We ran SevenNet-0 (machine-learned potential) on the Al2Ni2Sc (100) surface in P4/nmm, #129 (d_slab = 3.8 Å) and found that its surface energy is 1.40 J/m².

We ran PBEsol on the (110) surface of In5As2Sb3 in C2/m (7.8 Å film) and found that its work function is 4.32 eV.

We ran HSE06 on PtSi3Y2 in P6/mmm, #191 and found that its density of states within about 0.4 eV of the Fermi level is 0.273 states/eV per atom.

When Ga substituting for Hg in NiHgF6 in R-3 (1 in 4) is calculated with r²SCAN, the lattice constant a is 4.944 Å, the lattice constant c is 13.85 Å, the mean distance from the doped site to its 6 nearest neighbours is 1.932 Å and the change in volume per atom is -2.566 %.

When S substituting for O in Ca3SiO in Imma (12.5% S) is calculated with HSE06, the calculated widest gap near the Fermi level is 0.801 eV and the calculated gap between filled and empty levels is 0.801 eV. Measurements on undoped Ca3SiO (Imma) find a band gap of 0.87 eV (powder, diffuse reflectance).

When the (100) surface of RuN2 in Pnnm (10.2 Å film) is calculated with HSE06 (remark: doubtful: it includes the strain energy of another functional's geometry), the surface energy is 2.58 J/m².

We ran GAM on the AsBr6Fr2Na (110) surface in Fm-3m, #225 (d_slab = 11.7 Å) (remark: doubtful: it includes the strain energy of another functional's geometry) and found that its surface energy is 0.13 J/m².

When C8GeMg8N15 in C2/m, #12 (distant dopant pair) is calculated with r²SCAN, the shortest distance between the two Ge atoms is 5.088 Å.

When a neutral Ta vacancy in Ti3TaRu4 in P4/mmm (32-atom cell, from the pure elements) is calculated with PBEsol, the formation energy is 2.10 eV.

When Cu2NiSc3 in Cmmm, #65 is calculated with PBEsol, the density of states within about 0.2 eV of the Fermi level is 0.710 states/eV per atom, the shear modulus (Hill average) is 44.46 GPa, the Young's modulus (Hill average) is 116.9 GPa, the Poisson's ratio (Hill average) is 0.314, the longitudinal speed of sound in a polycrystal is 5.455 km/s and the transverse speed of sound in a polycrystal is 2.838 km/s.

When AuMnPd2 in P4/mmm, #123 is calculated with PBEsol, the bulk modulus is 179 GPa.

We ran TM on the Vac_S[0] defect (next to 2 Mo and 1 V) in MoReS8V2 in Pmm2, #25 (24-atom host supercell) and found that its density of states within about 0.4 eV of the Fermi level is 0.292 states/eV per atom, its spin polarisation near the Fermi level is -6.47 %, its net spin moment of the cell is 0.876 μB and its largest spin moment on one atom is 0.469 μB.

When the V_Cs[0] defect (16-fold site) in ordered CsLi2As0.5Sb0.5 in Pmm2, #25 (32-atom cell, chemical potentials of the pure elements) is calculated with AM05 (remark: doubtful: it includes the strain energy of another functional's geometry), the formation energy is 1.43 eV.

When a neutral Ti vacancy (site 2 of 3) in HfTi3O8 in Cm (36-atom cell) is calculated with SCAN+rVV10, the net spin moment of the cell is 4 μB and the largest spin moment on one atom is 0.706 μB.

We ran r²SCAN on the GaNiZr4 (101) surface in P4/mcc, #124 (d_slab = 8.2 Å) and found that its density of states within about 0.2 eV of the Fermi level is 1.030 states/eV per atom.

When AcFeO6Pb2 in R3, #146 is calculated with N12, the largest spin moment on one atom is 1.072 μB.

We ran HSE06+D3(BJ) on a neutral Se vacancy (site 7 of 7) in In5Ga3TeSe7 in P3m1 (48-atom cell, from the pure elements) (remark: doubtful: it includes the strain energy of another functional's geometry) and found that its formation energy is 3.67 eV.

When Sc2SiTe5Y3 in C2/m, #12 is calculated with MACE-MPA-0 (machine-learned potential), the transverse speed of sound in a polycrystal is 2.476 km/s and the elastic Debye temperature is 262.9 K.

When a neutral In vacancy (site 2 of 2) in Zn3In2Ge3N8 in Cmm2 (32-atom cell) is calculated with BEEF-vdW, the density of states within about 0.4 eV of the Fermi level is 0.244 states/eV per atom.

We ran r²SCAN+rVV10 on the Co_Ni[0] defect (site 4 of 5) in Co3Ni5 in Pmm2, #25 (32-atom host supercell) and found that its density of states within about 0.4 eV of the Fermi level is 0.997 states/eV per atom, its spin polarisation near the Fermi level is -73.12 %, its net spin moment of the cell is 38.14 μB and its largest spin moment on one atom is 2.004 μB.

We ran HSE06 on the V_Pd[0] defect (site 1 of 4) in CuIn2Pd9 in P4/mmm, #123 (24-atom cell, chemical potentials of the pure elements) (remark: doubtful: it includes the strain energy of another functional's geometry) and found that its formation energy is 1.09 eV.

We ran mBEEF on the CdO6Sr2Te (010) surface in C2/m, #12 (d_slab = 5.7 Å) (remark: doubtful: it includes the strain energy of another functional's geometry) and found that its surface energy is 1.06 J/m².

When the Fe_Mo defect in a sheet of F6MoZn (1 of 4 replaced) is calculated with HSE06, the ionization potential is 7.65 eV.

We ran r²SCAN+rVV10 on the CoGaHfNi (110) surface in F-43m, #216 (d_slab = 8.5 Å) and found that its net magnetic moment is 0.32 μB per atom.